At the r2SCAN+rVV10 level, PbTe in #225 shows a K<sub>0</sub> of 45 GPa. Experiment gives it a bulk modulus of 38.9 GPa (NaCl-type, 298 K, X-ray diffraction).
According to SevenNet-0 (machine-learned potential), Sr2HfZrO6 in P4mm has an E<sub>f</sub> of -3.31 eV per atom.
At the DFT (PBEsol) level, HfZr<sub>3</sub>Si<sub>4</sub> in #6 (fixed HfTi<sub>3</sub>Si<sub>4</sub> cell) shows a mean nearest-neighbor separation of 2.481 Å and an average distance from the Zr site to its 7 nearest neighbors of 2.644 Å.
According to TASK, NaMnAs in #129 ((110) in-plane biaxial strain of -1.2%) has a net magnetization of 0.00 Bohr magnetons per atom.
At the r2SCAN meta-GGA level, delafossite CuScO<sub>2</sub> in #166 shows a V/N of 12.7 Å3/atom. As measured, it has a volume of 12.75 Å³/atom (diffraction).
At the r2SCAN meta-GGA level, TiSiO4 in Cmmm (+4.5% uniaxial strain along [001]) shows a calculated electronic band gap of 1.61 eV.
According to MACE-MPA-0 (machine-learned potential), Fe<sub>14</sub>CoNi in #65 ((001) in-plane biaxial strain of -1%) has an E<sub>strained</sub> − E<sub>unstrained</sub> of 2.894 meV per atom and a ⟨σ<sub>∥</sub>⟩ (tension positive) of -3.983 GPa.
According to r2SCAN+rVV10, hexagonal diamond Si in #194 has a K<sub>0</sub> of 99 GPa. Measurements on Si (diamond, Fd-3m) find a bulk modulus of 98.8 GPa.
At the PBE+D3(BJ) level, NbSnS<sub>2</sub>Se<sub>2</sub> in #10 ((100) in-plane biaxial strain of -2.4%) shows a longest Sn bond length in the first coordination shell of 2.714 Å and a strain component in the direction normal to (100) of 1.718 %.
At the DFT (PBE) level, Ba3Ti2O7 in Fmm2 (+1% biaxial strain in the (001) plane) shows a calculated electronic band gap of 2.15 eV.
According to DFT-LDA, GaAlB<sub>2</sub>N<sub>4</sub> in #25 has a calculated E<sub>g</sub>^dir of 2.748 eV.
According to PBE+D3(BJ), Zn2SnSiO6 in R3 (+1.12% shear strain between [0001] and [1-100]) has a calculated electronic band gap of 1.82 eV.